First-principles data

When trigonal BGaP₂ [P3m1] is calculated with PET-OMAD-S (machine-learned potential), the elastic stiffness constant C44 is 60.75 GPa, the Hill-averaged Poisson ratio is 0.240, the empirical Vickers hardness estimate is 10.12 GPa, the polycrystalline longitudinal sound velocity is 7.167 km s⁻¹, the polycrystalline shear wave velocity is 4.191 km s⁻¹ and the Debye temperature Θ_D from the average sound velocity is 554.9 K.

We ran PBE0 on trigonal Si₂Sn [P3m1] and found that its theoretical bandgap energy is 1.4 eV.

When CsCl-type RuSi [Pm3̄m] is calculated with optB88-vdW, the E_f is -0.4 eV atom⁻¹. When RuSi (phase not stated) is measured, the formation enthalpy is -84.5 kJ/mol (298 K).

We ran LDA on Zr3Al [Pm-3m] (at 2 GPa) and found that its DOS within ~0.2 eV of E_F is 0.679 states/eV per atom and its mean magnitude of the group velocity on the Fermi surface is 3.703 10⁵ m/s.

When InAlAsSb [P3m1] is calculated with GGA-PBEsol (remark: without LO-TO splitting), the ω_max(Γ) is 341 1/cm.

When antifluorite Li₂Te [Fm3̄m] is calculated with PBEsol+D3(BJ), the mean atomic volume is 21 Å3/atom. In the lab, Li2Te (Fm-3m) shows a volume of 22.93 Å³/atom (diffraction).

When trigonal Ge₂Na [P3̄m1] is calculated with LDA, the DOS within ~0.2 eV of E_F is 0.445 states/eV per atom, the mean magnitude of the group velocity on the Fermi surface is 5.153 10⁵ m/s, the polycrystalline shear modulus in the Voigt-Reuss-Hill approximation is 18.11 GPa, the E_Hill is 46.69 GPa, the elastic stiffness constant C11 is 104.8 GPa and the elastic stiffness constant C12 is 31.58 GPa.

When orthorhombic BaPd [Cmcm] is calculated with GGA-PBEsol (remark: doubtful), the cell parameter a is 4.353 Å.

When monoclinic ordered CdSe₀.₇₅S₀.₂₅ [Cm] is calculated with GGA-PBE (remark: doubtful: it includes the strain energy of another functional's geometry), the excess enthalpy over a mechanical mixture of P63mc CdSe and P63mc CdS is 5.032 meV atom⁻¹.

We ran PET-OMAD-S (machine-learned potential) on cubic Li₂MgPb [Fm3̄m] (remark: without LO-TO splitting) and found that its ω_max(Γ) is 307 1/cm.

We ran r²SCAN on cubic ordered Zr₀.₇₅Hf₀.₂₅ [Pm3̄m] and found that its mean atomic volume is 23 Å3/atom.

We ran GGA-PBEsol on LiZnN [F-43m] (+3% biaxial strain in the (111) plane) and found that its mean atomic volume is 10 Å3/atom. In the lab, unstrained LiZnN (F-43m) shows a volume of 9.67 Å³/atom (diffraction).

We ran GFN1-xTB (tight binding) on Sn3Si5 [P-4m2] and found that its B_0 is 72 GPa.

We ran PBE0@PBE on cubic Mg₃PbSe₄ [P4̄3m] and found that its theoretical bandgap energy is 2.7 eV.

We ran GGA-PBEsol on cubic Na₂Te [Fm3̄m] and found that its theoretical bandgap energy is 2.0 eV.

We ran GGA-PBEsol on tetragonal MoN₂Zr [P4/nmm] and found that its mean atomic volume is 11 Å3/atom.